{"compound": "NaLi2P", "space_group": "R3m", "method": "SG4", "remark": "without LO-TO splitting", "highest Γ-point phonon frequency [1/cm]": 478}
{"compound": "TaTi3Mo4", "space_group": "Pmmm, no. 47", "method": "DFT (r2SCAN)", "remark": "without LO-TO splitting", "highest Γ-point phonon frequency [1/cm]": 252}
{"compound": "GaAl2B2Sb5", "space_group": "Imm2, no. 44", "method": "DFT (PBEsol)", "remark": "without LO-TO splitting", "highest Γ-point phonon frequency [1/cm]": 511}
{"compound": "Al4PAsSb2", "space_group": "R3m, no. 160", "system": "[1-100], [11-20] shear strain component = +1.2%", "method": "DFT (r2SCAN)", "remark": "without LO-TO splitting", "highest Γ-point phonon frequency [1/cm]": 424}
{"compound": "RbKLi2Se2", "space_group": "P4mm, no. 99", "system": "(110) biaxial strain, ε∥ = +3%, ε⊥ = 0", "method": "DFT (r2SCAN)", "remark": "without LO-TO splitting", "highest Γ-point phonon frequency [1/cm]": 351}
{"compound": "Sb2SiO5", "space_group": "Cmc2_1, no. 36", "method": "DFT (r2SCAN)", "remark": "doubtful: it relaxed to a cell whose proportions differ from the given one's by over 8%; without LO-TO splitting", "highest Γ-point phonon frequency [1/cm]": 1038}
{"compound": "PtIn2", "space_group": "Fm-3m", "method": "HSEsol", "remark": "without LO-TO splitting", "highest Γ-point phonon frequency [1/cm]": 144}
{"compound": "ordered GaSe0.75S0.25", "space_group": "P6_3mc, no. 186", "system": "-2.4% biaxial strain parallel to (0001)", "experiment": "unstrained GaSe0.75S0.25 (alloy, P-6m2): highest zone-centre phonon = 324.9 cm⁻¹ (300 K, Raman scattering)", "method": "r2SCAN+D3(BJ)", "remark": "without LO-TO splitting", "highest Γ-point phonon frequency [1/cm]": 350}